* In2Ga2AlP5 (space group Cm), (010) surface, 7.9 Å film: r²SCAN mean nearest-neighbour (NN) spacing 2.376 Å, distance between the top and bottom atomic planes of the slab 6.605 Å, shortest interatomic contact 2.320 Å
* (112̄0) ordered Ge₀.₅Si₀.₅C surface (space group R3m, rhombohedral), slab thickness = 4.7 Å: PBE vacuum work function 4.97 eV
* (100) ordered W₀.₅Mo₀.₅Si₂ surface (space group C2/m, monoclinic), slab thickness = 3.9 Å: LDA DOS within ~0.2 eV of EF 1.177 states/eV per atom
* Zn3S2Se (space group R3m): PBEsol cell length a 3.850 Å, lattice parameter c 28.42 Å, density 4.631 g/cm^3, mean nearest-neighbour (NN) spacing 2.338 Å, shortest interatomic contact 2.312 Å
* tantalum selenide (TaSe₂) (space group P6₃/mmc, hexagonal), freestanding sheet, 2-layer: optB88-vdW DOS within ~0.2 eV of EF 0.818 states/eV per atom
* barium copper fluoride (BaCuF₄) (space group Cmc2₁, orthorhombic), (010)-oriented surface, slab thickness = 7.1 Å: PBEsol (remark: doubtful) net magnetic moment μ 0.13 μB per atom
* Bi₂OS₂ (space group P4/nmm, tetragonal), freestanding sheet, thickness 1 layer: PBE+D3 conduction band minimum below the vacuum level 4.18 eV
* (100) Al₃NAs₂ surface (space group I4̄m2, tetragonal), slab thickness = 7.5 Å: PET-OMAD-S (machine-learned potential) surface energy σ 0.68 J/m^2
* PtTe (space group R-3m), neutral Te vacancy, 28-atom cell: PBEsol DOS within ~0.4 eV of EF 0.493 states/eV per atom
* potassium copper antimonide (K₅CuSb₂) (space group R3̄m, rhombohedral), Ge dopant on a Sb site (Ge_Sb), (0001) biaxial strain ε∥ = +1.2% (ordered-cell indexing), 1 of 8 sublattice sites: PBEsol cell length a 5.961 Å, lattice parameter c 27.74 Å, average distance from the dopant site to its nearest neighbor 2.300 Å, per-atom volume change ΔV/V0 -0.194 %
* ordered GaAs₀.₅P₀.₅ (space group P3m1, trigonal), neutral P-on-As antisite (P_As) (site 1 of 3), supercell of 36 atoms: HSE06@PBE computed largest spacing between adjacent energy levels near the Fermi level 1.792 eV, computed energy gap between occupied and unoccupied states 1.792 eV; vs experiment: undoped GaAs0.5P0.5 (alloy, F-43m): band gap 2.0 eV (300 K)
* (100) In₄GaAs₂Bi₃ surface (space group I4̄m2, tetragonal), slab thickness = 9.2 Å: r²SCAN IP 4.23 eV